{"formula": "rhombohedral WS", "sg": "R-3m, #166", "xc": "r²SCAN+D4", "density ρ [g/cc]": 10.24, "energy relative to competing phases [meV atom⁻¹]": 323, "N(E_F) [per eV per atom]": 0.39}
{"formula": "monoclinic Be6Mg2Te3Se5", "sg": "Pm, #6", "case": "start: r²SCAN", "xc": "G₀W₀@r²SCAN", "minimum direct G0W0 band gap (r2SCAN starting point) [eV]": 4.20, "minimum direct gap minus fundamental gap from G0W0 on top of r2SCAN [eV]": 0.00}
{"formula": "tetragonal InTi2As2O", "sg": "I4/mcm, #140", "xc": "r2SCAN", "density ρ [g/cc]": 5.28, "cohesive energy [eV atom⁻¹]": 4.61, "N(E_F) [per eV per atom]": 0.535}
{"formula": "tetragonal IrRb8Si45", "sg": "P-4m2, #115", "xc": "r2SCAN", "mean atomic volume [Å^3/atom]": 20.7}
{"formula": "monoclinic HgSe", "sg": "C2/c, #15", "xc": "r²SCAN+rVV10", "ΔH_f [eV atom⁻¹]": -0.22, "experiment": "HgSe (F-43m): formation enthalpy = -10.4 kcal/mol (298 K)"}
{"formula": "ZrIn26", "sg": "I4/mmm", "case": "(001) surface", "xc": "PBEsol", "specific surface energy [J/m2]": 0.44}
{"formula": "monoclinic RhAlTe4", "sg": "P2/m, #10", "xc": "HSE06", "theoretical energy gap [eV]": 0.00}
{"formula": "monoclinic TbP5O14", "sg": "P2_1/c, #14", "xc": "HSE06", "remark": "4f levels left out", "theoretical energy gap [eV]": 7.53}
{"formula": "cubic SnPdMg", "sg": "F-43m, #216", "xc": "r2SCAN", "magnetization M [μ_B/atom]": 0.00}
{"formula": "monoclinic SiSe", "sg": "P2_1/c, #14", "xc": "HSE06+D3", "magnetization M [μ_B/atom]": 0.00}
{"formula": "triclinic Ni2MgBaLi3K3Cs2As4S4", "sg": "P-1, #2", "case": "neutral vacancy on the S sublattice (V_S)", "xc": "r2SCAN", "vacancy-induced Δμ_tot [μ_B]": 0.00}
{"formula": "NaLi11Cu6Sn6", "sg": "P3m1", "case": "(0001) surface", "xc": "r²SCAN+rVV10", "specific surface energy [J/m2]": 0.39}
{"formula": "monoclinic Sr3As2S6", "sg": "P2_1/c, #14", "case": "(20-1) face", "xc": "band alignment in G0W0 (on r²SCAN's bands)", "ionization energy (G0W0) [eV]": 6.01, "electron affinity χ at the G_0W_0 level [eV]": 2.81, "G0W0 valence band offset (hole barrier) from CdTe at the most stable surface [eV]": -0.28, "G0W0 limiting barrier height from CdTe [eV]": -0.28, "G₀W₀ CBO vs. CdTe at the lowest-energy facet [eV]": 1.67}
{"formula": "orthorhombic ordered AlSb0.5As0.5", "sg": "Pmn2_1, #31", "xc": "the study of doping limits (r²SCAN+rVV10, against HSE06's band edges)", "n-type dopability limit below the conduction-band minimum (CBM) [eV]": -0.34, "p-type doping limit relative to the valence band maximum [eV]": -0.69}
{"formula": "cubic PtZrSi", "sg": "F-43m, #216", "xc": "r2SCAN", "ΔH_f [eV atom⁻¹]": -1.14}
{"formula": "3R-RhAgO2", "case": "(01-12) face", "xc": "r2SCAN", "remark": "on (01−12), next to O and Rh", "kinetic barrier to dissociation of surface-bound H2 with the r2SCAN meta-GGA [eV]": 0.52, "r²SCAN transition state energy for dissociative chemisorption of H2 [eV]": -0.13, "adsorption energy ΔE_ads of H2 dissociated into neighboring fragments, calculated with r2SCAN [eV]": -1.15}
{"formula": "tetragonal BaO2", "xc": "r2SCAN", "splitting between the lowest and next conduction bands at the conduction band minimum [eV]": 2.29, "minimum splitting between the top two valence bands near the VBM [eV]": 0.00, "lowest hole effective mass in any crystal direction [m_0]": 1.48, "m_h* along the heaviest direction [m_0]": 5.81, "energy separation between the VBM and the opposite-spin valence band edge [eV]": 0.00, "energy separation to the next band at the valence band maximum [eV]": 0.00}
{"formula": "orthorhombic CuPSe", "sg": "Pnma, #62", "xc": "HSEsol", "density ρ [g/cc]": 5.08, "energy relative to competing phases [meV atom⁻¹]": 25}
{"formula": "orthorhombic Ga2Sr2Se5", "sg": "Pbca, #61", "xc": "r²SCAN+rVV10", "shear modulus [GPa]": 23, "E-modulus [GPa]": 58}
{"formula": "triclinic Hf12O23", "sg": "P1, #1", "case": "(001) face", "xc": "r2SCAN", "specific surface energy [J/m2]": 1.38}
{"formula": "orthorhombic MgTlI3", "sg": "Pnma, #62", "case": "(001) face", "xc": "r2SCAN", "valence band maximum below the vacuum level [eV]": 6.09}
{"formula": "ScHf6TaGe16", "sg": "P1", "xc": "r2SCAN", "mean atomic volume [Å^3/atom]": 17.7}
{"formula": "cubic TiFe2Si", "sg": "Fm-3m, #225", "case": "compare: elements", "xc": "LDA", "theoretical E_g (LDA) [eV]": 0.32, "experiment": "TiFe2Si (full Heusler L2_1, Fm-3m): band gap = 0.4 eV (film, 300 K, optical absorption)"}
{"formula": "tetragonal TaTi2O5N", "sg": "I4_1md, #109", "case": "(100) face", "xc": "r2SCAN", "specific surface energy [J/m2]": 0.85}